First-principles data

compound & space group & case & functional & remark & highest zone-center phonon [cm-1] & experimental value \\
\hline
D022 VAl$_3$ & - & +1% biaxial strain parallel to (110) & DFT (r2SCAN) & without LO-TO splitting & 405 & - \\
GeSbS$_3$ & R3m & - & rVV10 & without LO-TO splitting & 290 & - \\
MgY$_2$Zn & Fm-3m & - & hybrid DFT (HSE06) & without LO-TO splitting & 232 & - \\
BaNi$_3$Ag$_2$ & P6/mmm & with the lattice vectors of BaPt$_3$Ag$_2$ & hybrid DFT (HSE06) & without LO-TO splitting & 174 & - \\
GaGe2Sb & I-42d & at 3 GPa & DFT-PBEsol & without LO-TO splitting & 289 & - \\
InMnGaF$_6$ & P312 & -1.5% biaxial strain parallel to (0001) & PET-OMat-S (machine-learned potential) & without LO-TO splitting & 473 & - \\
SrPdH$_6$ & R-3m & - & DFT (r2SCAN) & without LO-TO splitting & 2036 & - \\
Sc2AlO & P63/mmc & - & MACE-MPA-0 (machine-learned potential) & without LO-TO splitting & 353 & - \\
CsRbTe & P4/nmm & - & PET-MAD-S 1.6 (machine-learned potential) & without LO-TO splitting & 92 & - \\
Zn$_3$As$_2$O$_8$ & P-1 & - & hybrid DFT (HSE06) & without LO-TO splitting & 885 & - \\
TaIr$_7$ & Fm-3m & - & DFT-PBEsol & without LO-TO splitting & 204 & - \\
LaNi2As2 & I4/mmm & +1.5% biaxial strain in the (001) plane & DFT (LDA) & without LO-TO splitting & 251 & - \\
YAg$_2$Zn$_2$ & I4/mmm & (110) plane strained biaxially by +2.4%, remaining dimensions unchanged & DFT-PBEsol & without LO-TO splitting & 214 & - \\
ilmenite-type LiNbO$_3$ & R-3 & -0.5% biaxial strain parallel to (0001) & DFT (r2SCAN) & without LO-TO splitting & 794 & unstrained LiNbO3 (R-3): highest zone-centre phonon 738 cm⁻¹ (powder, Raman scattering) \\
Ga$_3$PAs$_2$ & I4/mmm & - & DFT-PBEsol & without LO-TO splitting & 240 & - \\
SrPb$_2$SnTe$_4$ & P2/m & - & SevenNet-l3i5 (machine-learned potential) & without LO-TO splitting & 109 & - \\